CoIrAl [F-43m, cubic] / DFT-PBEsol / volume per atom: 15.4 A^3/atom
Ba5SrLa2In8 [I4/mmm, tetragonal], (100) in-plane biaxial strain of -1% / HSE03 / calculated E_g: 0.00 eV
MgSc2O4 [Cmce, orthorhombic] / MS1 / formation energy: -3.24 eV per atom
PSe2 [R-3m] / HSE06+D3(BJ) / formation energy: 0.02 eV per atom
SnZnTe2 [P3m1, trigonal] / r²SCAN+D3(BJ) / calculated E_g: 0.31 eV
CaCuAs [P4/nmm, tetragonal] / PET-MAD-S 1.6 (machine-learned potential) / G_VRH: 38.30 GPa / Hill-averaged Young's modulus: 95.14 GPa / energy relative to the P63/mmc phase: 93.08 meV atom⁻¹ / ν_VRH: 0.242 / longitudinal wave velocity of the polycrystalline aggregate: 4.701 km s⁻¹ / polycrystalline transverse sound velocity: 2.743 km s⁻¹
NbNi2Al5 [I4/mmm, tetragonal] / SCAN+rVV10 / formation energy: -0.61 eV per atom
CaLa3Te4 [Cmmm, orthorhombic] / DFT-PBEsol / volume per atom: 32.2 A^3/atom
BaLaNiPO6 [Cm, monoclinic] / DFT-PBEsol / mean distance d_avg of the 6 nearest atoms from the P site: 1.742 Å
Zn3S2Se [R3m, rhombohedral] / MACE-MPA-0 (machine-learned potential) / formation energy: -0.77 eV per atom
EuAg2Si2 [I4/mmm, tetragonal], (110) in-plane biaxial strain of +1.6% / DFT-PBEsol / volume per atom: 19.0 A^3/atom [measured: unstrained EuAg2Si2 (I4/mmm): volume 19.48 Å³/atom (diffraction)]
MgZrPd2 [Fm-3m] / PBEsol+DMFT / largest long-lived d-shell local moment in the paramagnetic state: 0.013 Bohr magnetons / maximum instantaneous local moment of a d shell: 0.703 Bohr magnetons / quasiparticle mass enhancement: 1.008
Cd2Zn2S3Se [P3m1, trigonal] / DFT-PBEsol / Θ_D (elastic): 253.6 K
GaBPAs [R3m, rhombohedral] / DFT-PBEsol / D(E) averaged from about 0.2 eV below to about 0.2 eV above E_F: 0.071 states/eV per atom
C6H5IN2 [P-1] / rVV10 / bulk modulus B: 9 GPa
LaCdGa [P6_3/mmc, hexagonal] / PET-OMat-S (machine-learned potential) / bulk modulus B: 53 GPa
cubic double perovskite Ba2ZnWO6 / rSCAN (remark: doubtful: it includes the strain energy of another functional's geometry) / formation energy: -2.72 eV per atom
cubic antiperovskite Ba3SnO, +3% [001] uniaxial strain / MACE-MPA-0 (machine-learned potential) / strain energy: 5.144 meV atom⁻¹ / longitudinal stress in uniaxial tension (+) or compression (−): 1.575 GPa
WPt3Se8 [C2/m, monoclinic] / optB88-vdW (remark: doubtful: it includes the strain energy of another functional's geometry) / formation energy: -0.22 eV per atom
Ca2CdO3 [P-3m1, trigonal] / DFT-r2SCAN / volume per atom: 13.6 A^3/atom
In3Ga4P6As [R3m] / DFT-HSE06 / calculated lowest direct bandgap: 1.498 eV
MoFe3B4 [P-1] / PBEsol+DMFT / calculated E_g: 0.00 eV
chalcopyrite MgSiP2, +1% [100] uniaxial strain / DFT-r2SCAN / volume per atom: 20.8 A^3/atom [measured: unstrained MgSiP2 (I-42d): volume 20.65 Å³/atom (diffraction)]
C9H9ClO3 [P2_1, monoclinic], at a pressure of 1 GPa / r²SCAN+D3(BJ) (remark: doubtful: two programs disagree under rVV10) / lattice parameter c: 10.38 Å [measured: C9H9ClO3 (P21): a = 6.377, b = 6.972, c = 10.514 Å (122 K, on the paper's own axes)]
BaCuBiS3 [P2_1/m, monoclinic] / r²SCAN0 / calculated E_g: 2.79 eV
Ni2Cu [P-3m1, trigonal], (0001) in-plane biaxial strain of +1.5% / AM05 / D(E) averaged from about 0.2 eV below to about 0.2 eV above E_F: 1.411 states/eV per atom / avg. Fermi velocity v_F: 2.368 10⁵ m/s / DOS spin polarization near E_F: -68.44 % / maximum spin magnetic moment on a single atom: 0.441 Bohr magnetons / strain energy: 7.766 meV atom⁻¹ / average in-plane normal stress (+ tensile, − compressive): 6.736 GPa
MnCo3Te2Se2 [Cmm2, orthorhombic] / SevenNet-l3i5 (machine-learned potential) / bulk modulus B: 65 GPa
Cu4HF3 [Pm-3m, cubic] / MN12-L (remark: doubtful) / directional harmonic mean hole mass ⟨1/m_h*⟩⁻¹: 0.747 m₀
Mg5SSeTe3 [R3m, rhombohedral] / DFT-HSE06 / calculated lowest direct bandgap: 2.548 eV
ZnCN2 [I-42d, tetragonal] / DFT-PBEsol / cell parameter a: 8.783 Å / lattice parameter c: 5.409 Å / crystal density: 3.356 g/cm3 / avg. NN distance r_NN: 1.416 Å [measured: a = 8.805, c = 5.433 Å (293 K, diffraction)]
Co4Ag3 [R-3m], -1.5% uniaxial strain along [11-20] / DFT-r2SCAN / calculated E_g: 0.00 eV
Cs2AuAs [Cmcm, orthorhombic] / DFT-HSE06 / volume per atom: 37.9 A^3/atom